Calculated properties

vanadium(III) oxide chloride (Pmmn, orthorhombic), structure optimized with r2SCAN+rVV10+U / mBJ / computed E_g: 2.77 eV [expt.: band gap 2.0 eV]
CdTl4I6 (P4/mnc, tetragonal), structure from r2SCAN with the rVV10 vdW correction / an optimally tuned hybrid with spin-orbit coupling / computed E_g: 2.75 eV [expt.: band gap 2.8 eV (direct)]
orthorhombic YFeO3 (Pnma), on the r2SCAN+U structure / B3LYP / computed E_g: 3.55 eV [expt.: band gap 2.58 eV (indirect, n-type)]
half-Heusler TiNiSn (F-43m) / r2SCAN0 / computed E_g: 1.33 eV
barium manganite (P63mc, hexagonal) / MS2 / computed E_g: 2.83 eV
FeBaSi4O10 (P4/ncc, tetragonal) / rev-vdW-DF2 / computed E_g: 1.21 eV
LaCuOS (P4/nmm) / r2SCAN0 / computed E_g: 3.92 eV [expt.: band gap 3.14 eV (tetragonal layered LaCuOS-type, powder, optical absorption edge)]
Ag5CsTe3 (P42/mnm, tetragonal) / revTPSS / computed E_g: 0.00 eV